Simulation summary

## WMoS3Se (P3m1)
rev-vdW-DF2 results
theoretical band gap: 0.70 eV

## MnCoB4 (Pmm2), +2.4% biaxial strain in the (001) plane
DFT-PBE results
density of states within about 0.2 eV of the Fermi level: 0.267 states/eV per atom

## Ga$_{3}$InO$_{6}$ (R3), -1.5% uniaxial strain along [0001]
DFT-PBEsol results
mean transverse strain: 0.357 %

## Al$_{2}$NiRh (P4/mmm), -3.6% biaxial strain in the (001) plane
DFT (r2SCAN) results
density of states within about 0.2 eV of the Fermi level: 0.328 states/eV per atom
mean Fermi velocity: 5.909 10⁵ m/s
energy relative to the unstrained cell: 18.58 meV/atom
mean in-plane stress, positive in tension: -6.432 GPa

## CuPbTe$_{2}$ (P4/mmm)
DFT (r2SCAN) results
volume: 28.1 Å³ per atom

## TiAl$_{2}$PbO$_{6}$ (P$\bar{3}$m1)
WC results
magnetic moment: 0.00 μB per atom

## Ge$_{2}$ZrTiO$_{6}$ (I4mm), at 10 GPa
hybrid DFT (HSE06) results
theoretical band gap: 2.34 eV

## SnGePCl, ultrathin sheet
rev-vdW-DF2 results
ionization energy: 5.93 eV

## HfTi$_{2}$SrO$_{6}$ (R32), at 1.5 GPa
hybrid DFT (HSE06) results
largest spin moment on one atom: 0.625 μB

## tellurium (Pm$\bar{3}$m)
WC results
density of states within about 0.2 eV of the Fermi level: 0.544 states/eV per atom
mean Fermi velocity: 16.16 10⁵ m/s

## PbSiGe$_{2}$ (P$\bar{4}$m2), on the lattice of SnSiGe2
hybrid DFT (HSE06) results
theoretical band gap: 0.00 eV

## chromium(II) oxide (P4$_{2}$/mmc), -1.6% biaxial strain in the (001) plane
DFT-PBEsol results
largest spin moment on one atom: 2.969 μB
energy relative to the unstrained cell: 2.094 meV/atom
mean in-plane stress, positive in tension: -1.709 GPa

## InSr$_{2}$PS$_{6}$ (Pmm2)
DFT-PBEsol results
formation energy: -0.99 eV per atom

## Zr$_{2}$PbCaO$_{6}$ (Amm2), at 4 GPa
DFT-PBEsol results
hole mass (harmonic mean over directions): 0.586 m_e

## filled skutterudite Fe$_{4}$LaP$_{12}$, +1% biaxial strain in the (001) plane, other dimensions held
DFT-PBEsol results
remark: doubtful
density of states within about 0.4 eV of the Fermi level: 0.297 states/eV per atom

## InMo$_{3}$Se$_{3}$ (P6$_{3}$/m), -3% biaxial strain in the (0001) plane
DFT (r2SCAN) results
theoretical band gap: 0.00 eV
lab value: unstrained InMo3Se3 (P63/m): band gap = 0 eV (a metal, no gap)